Calculated properties

cubic ZnO (zinc(II) oxide) in F-43m, no. 216, (110)-oriented surface, 6.4 Å thin film / PBE0@PBE / theoretical minimum direct band gap 3.760 eV; vs lab value: bulk ZnO (zinc blende, F-43m): band gap = 3.27 eV
monoclinic MgPb3I8 in P2/m, no. 10, 2D form, layer count 2 / PBE0@PBE / theoretical minimum direct band gap 3.954 eV
polar orthorhombic zirconium dioxide (100) surface, 8.0 Å thin film / r2SCAN (remark: doubtful: the cells may differ in a second way, such as a distortion that only some of them made, so their differences needn't come from the stated change) / theoretical minimum direct band gap 4.143 eV; vs lab value: bulk ZrO2 (monoclinic, P21/c): smallest direct gap = 5.3 eV (electron energy loss spectroscopy)
monoclinic ordered Hf0.5Ti0.5O2 in P2/c, no. 13 / HSEsol / theoretical minimum direct band gap 4.427 eV